First-principles data

- Ba1 Co1 Cu2 (R-3m): PBEsol volume 19.9 Å³/atom
- Ir2 Ni1 W3 (P4/mmm): PBEsol volume 14.2 Å³/atom
- inverse perovskite Sr3GeO (Pnma), +2.4% uniaxial deformation along [010]: PET-OMat-S+D3(BJ) (machine-learned potential) volume 25.8 Å³/atom; vs experiment: unstrained Sr3GeO (Pnma): volume = 25.73 Å³/atom (diffraction)
- Al1 Co3 Ge2 Mo2 W1 (Pm): r2SCAN volume 13.2 Å³/atom
- PuSb (Fm-3m), +1.5% biaxial strain in the (001) plane: r2SCAN volume 32.5 Å³/atom; vs experiment: unstrained PuSb (Fm-3m): volume = 30.15 Å³/atom (diffraction)
- As1 H1 Li2 S4 (P1): MACE-MPA-0 (machine-learned potential) volume 20.8 Å³/atom
- Ge2 O7 Pb2 Zn1 (P-42_1m), under 9 GPa pressure: r2SCAN volume 13.8 Å³/atom
- Ge1 O5 Sr3 (P-43m): r2SCAN volume 16.7 Å³/atom
- Ag2 Ca1 Li2 P2 (R-3m): PET-MAD-S 1.6 (machine-learned potential) volume 17.5 Å³/atom
- C1 Ge2 Si1 (R-3m), under 1.5 GPa pressure: GFN1-xTB (tight binding) volume 18.6 Å³/atom
- Au1 Mn3 W2 (P6_3/mmc): PBEsol volume 13.1 Å³/atom
- Ga1 Nb6 Sn1 (Pm-3): PBEsol volume 17.4 Å³/atom
- Ag2 Mn3 Rh1 (Amm2): r2SCAN (remark: not the ground state) volume 15.8 Å³/atom
- HfMgTi2Sb2 (I4mm): PBEsol volume 20.5 Å³/atom
- ordered ZnS0.75Te0.25 (R3m), under 4 GPa pressure: WC volume 20.1 Å³/atom
- Ca3 O1 Si1 (Imma), -0.5% uniaxial deformation along [010]: SOGGA volume 20.2 Å³/atom; vs experiment: unstrained Ca3 O1 Si1 (Pnma): volume = 20.98 Å³/atom (diffraction)
- beta-PbO2 (P4_2/mnm), +1% (110) biaxial strain: SCAN+rVV10 volume 14.2 Å³/atom; vs experiment: unstrained PbO2 (P42/mnm): volume = 13.87 Å³/atom (diffraction)
- Al1 Ca1 Cu5 Ga1 (Cmcm): PET-OMat-S (machine-learned potential) volume 15.0 Å³/atom
- Li2 Pb1 S2 Se2 Sn1 (P2), -0.75% (001) biaxial strain: PBEsol volume 23.0 Å³/atom
- As1 Ba2 Bi1 Li2 (Ama2): PET-OMAD-S (machine-learned potential) volume 29.4 Å³/atom
- ordered AgCl0.5I0.25Br0.25 (C2): HSE06 volume 30.5 Å³/atom
- PtNb2Te6 (C2/m): rev-vdW-DF2 volume 26.3 Å³/atom
- Fe3ZnCd2 (P4/mmm): SevenNet-l3i5 (machine-learned potential) volume 14.9 Å³/atom
- In4 La1 Rh2 Y1 (C2/m), under 3 GPa pressure: PET-OMat-S (machine-learned potential) volume 22.1 Å³/atom